{"formula": "ZrIrSi", "sg": "Pnma", "case": "(100)-oriented surface, 13.0 Å slab", "experiment": "bulk ZrIrSi (C37 (Co2Si type), Pnma): band gap 0 eV (a metal, no gap)", "xc": "HSE06", "calculated E_g [eV]": 0.0}
{"formula": "Y2Si3", "sg": "C2/m", "xc": "r2SCAN", "mean density of states in a window of roughly ±0.4 eV centred on E_F [states/eV per atom]": 0.274}
{"formula": "Ti3GeO8", "sg": "Cmmm", "case": "neutral titanium vacancy (V(Ti)) (site 2 of 2), supercell of 24 atoms", "xc": "HSE06", "calculated largest spacing between adjacent energy levels near the Fermi level [eV]": 2.160, "calculated E_LUMO − E_HOMO [eV]": 0.000, "total spin magnetic moment of the cell [μ_B]": 4, "largest local magnetic moment (spin contribution) [μ_B]": 0.915}
{"formula": "GeBi2Te4", "sg": "R-3m", "case": "bismuth-site beryllium (Be(Bi)), 1 out of 8", "experiment": "undoped GeBi2Te4 (R-3m): band gap 0.2 eV", "xc": "HSE06", "calculated largest spacing between adjacent energy levels near the Fermi level [eV]": 1.015, "calculated E_LUMO − E_HOMO [eV]": 0.000}
{"formula": "Zr4NiGa", "sg": "P4/mcc", "case": "(101) surface, 6.1 Å film", "xc": "r2SCAN", "average nearest-neighbour interatomic distance [Å]": 2.658, "height difference between the highest and lowest nuclei in the film [Å]": 4.707, "min. internuclear distance [Å]": 2.521}
{"formula": "HfTiVSe6", "sg": "Cm", "case": "sheet, 1 layer", "xc": "HSE06+D3(BJ)", "net magnetization [μ_B/atom]": 0.2}
{"formula": "Mo3SnS5Se3", "sg": "P3m1", "case": "neutral Sn-on-S antisite (site 1 of 5), 36-atom cell", "xc": "LDA", "total spin magnetic moment of the cell [μ_B]": 0.000, "largest local magnetic moment (spin contribution) [μ_B]": 0.000}
{"formula": "Ga5AlP5Sb", "sg": "Pmm2", "case": "phosphorus-site tin (Sn(P)) (site 2 of 5), 20% Sn-doped", "xc": "HSE06", "calculated E_LUMO − E_HOMO [eV]": 0.000}
{"formula": "ordered Ta0.25Nb0.75Fe2", "sg": "R3m", "case": "iron-site cobalt (Co(Fe)) (site 2 of 4), 1 out of 32", "xc": "r2SCAN", "a-axis lattice constant [Å]": 4.869, "unit cell dimension c [Å]": 23.82, "mean dopant–neighbour distance over the 6 closest atoms [Å]": 2.431, "volume change per atom [%]": -0.056}
{"formula": "KClF2", "sg": "R-3m", "case": "(11-20)-oriented surface, 13.0 Å slab", "xc": "HSEsol", "calculated E_g [eV]": 5.2}
{"formula": "Ru3Ir", "sg": "Pmmn", "xc": "r2SCAN", "mean density of states in a window of roughly ±0.2 eV centred on E_F [states/eV per atom]": 0.803}
{"formula": "BaNb6ZnO9", "sg": "Cm", "case": "small pair separation", "xc": "PBEsol", "remark": "doubtful: the reference from which the result counts may be unsound", "pair interaction energy (negative = attractive) [eV]": -0.337}
{"formula": "bcc molybdenum", "xc": "WC", "mean density of states in a window of roughly ±0.4 eV centred on E_F [states/eV per atom]": 0.693}
{"formula": "Ba2ZnO2Cl2", "sg": "C2/m", "case": "zinc-site antimony (Sb(Zn)), 1 out of 6", "xc": "r2SCAN+D3(BJ)", "total spin magnetic moment of the cell [μ_B]": 1, "largest local magnetic moment (spin contribution) [μ_B]": 0.125}
{"formula": "Ba2OsInO6", "sg": "Fm-3m", "case": "neutral indium vacancy (V(In)), relative to the pure elements, supercell of 40 atoms", "xc": "PBEsol", "remark": "not the ground state; doubtful", "defect formation energy [eV]": 1.8}
{"formula": "LaGe2TaO8", "sg": "I-4", "case": "germanium-site aluminum (Al(Ge)) (site 1 of 2), 1 out of 4", "xc": "TM", "total spin magnetic moment of the cell [μ_B]": 0.974, "largest local magnetic moment (spin contribution) [μ_B]": 0.200}
{"formula": "Ti3InN", "sg": "Pm-3m", "case": "Fe substituting for In, 1 in 8", "xc": "PBEsol+DMFT", "largest long-lived d-shell local moment in the paramagnetic state [μ_B]": 1.993, "maximum equal-time d-shell moment [μ_B]": 2.440}
{"formula": "K3NaFe2O8", "sg": "P-3m1", "case": "iron-site osmium (Os(Fe)), 1 out of 4", "xc": "MVS", "remark": "doubtful: the moment doesn't fit the electron count, so bands are partly filled on this k-mesh", "total spin magnetic moment of the cell [μ_B]": 4.24, "largest local magnetic moment (spin contribution) [μ_B]": 1.625}
{"formula": "Sr3Bi2", "sg": "R-3c", "case": "Sb substituting for Bi, 1 in 12", "xc": "r2SCAN", "a-axis lattice constant [Å]": 8.553, "unit cell dimension c [Å]": 21.88, "mean dopant–neighbour distance over the 6 closest atoms [Å]": 3.325, "volume change per atom [%]": -0.378}
{"formula": "magnesium orthogermanate (Mg2GeO4)", "sg": "Pbam", "case": "(010)-oriented surface, 18.0 Å slab", "xc": "PBEsol", "electron affinity (EA) [eV]": 3.2}
{"formula": "TlCdSb", "case": "(010)-oriented slab, about 10 Å thick, with sodium in place of the outermost thallium", "xc": "PBEsol", "ionisation energy [eV]": 4.1}
{"formula": "AgCu5", "sg": "Cmmm", "case": "(010)-oriented surface, 16.4 Å slab", "xc": "PBEsol", "E_surf [J/m²]": 1.9}
{"formula": "La3Pd2Ag", "sg": "R-3c", "case": "neutral Ag-on-Pd antisite, 24-atom cell", "xc": "r2SCAN", "mean density of states in a window of roughly ±0.4 eV centred on E_F [states/eV per atom]": 0.891}
{"formula": "Pd6Zn2B", "sg": "Fm-3m", "case": "(111)-oriented surface, 4.6 Å slab", "xc": "PBEsol", "work function Φ [eV]": 5.1}
{"formula": "ZrPdGe", "sg": "Pnma", "case": "(010)-oriented surface, 7.9 Å slab", "xc": "MACE-MPA-0+D3(BJ) (machine-learned potential)", "E_surf [J/m²]": 2.5}
{"formula": "K2NiF4-type C2S", "case": "calcium-site scandium (Sc(Ca)), 1 out of 18", "xc": "TASK", "total spin magnetic moment of the cell [μ_B]": 1, "largest local magnetic moment (spin contribution) [μ_B]": 0.769}
{"formula": "InGa5P6", "sg": "Pmm2", "case": "Zn substituting for Ga (site 3 of 3), 1 in 10", "xc": "PBEsol", "substitution energy E_sub [eV]": 0.9}
{"formula": "CrMn2Si", "sg": "P4/mmm", "xc": "PBEsol", "volume per atom [Å³/atom]": 11}
{"formula": "anti-PbCl2-type dirubidium telluride", "case": "(010)-oriented surface, 8.2 Å slab", "experiment": "Rb2Te (phase not stated): electron affinity 0.5 eV", "xc": "r2SCAN+D3(BJ)-ATM", "electron affinity (EA) [eV]": 1.7}
{"formula": "Ba2AgAuAs2", "sg": "P-6m2", "case": "(11-20)-oriented surface, 6.8 Å slab", "xc": "HSE06", "electron affinity (EA) [eV]": 3.4}
{"formula": "Fe3Al2Si3", "sg": "P-1", "case": "aluminum-site copper (Cu(Al)) (13-fold site), 1 out of 8", "xc": "r2SCAN", "remark": "doubtful: the moment doesn't fit the electron count, so bands are partly filled on this k-mesh", "total spin magnetic moment of the cell [μ_B]": 1.025, "largest local magnetic moment (spin contribution) [μ_B]": 0.922}
{"formula": "YCo2In", "sg": "Pmma", "xc": "HISS", "calculated E_g [eV]": 0.0}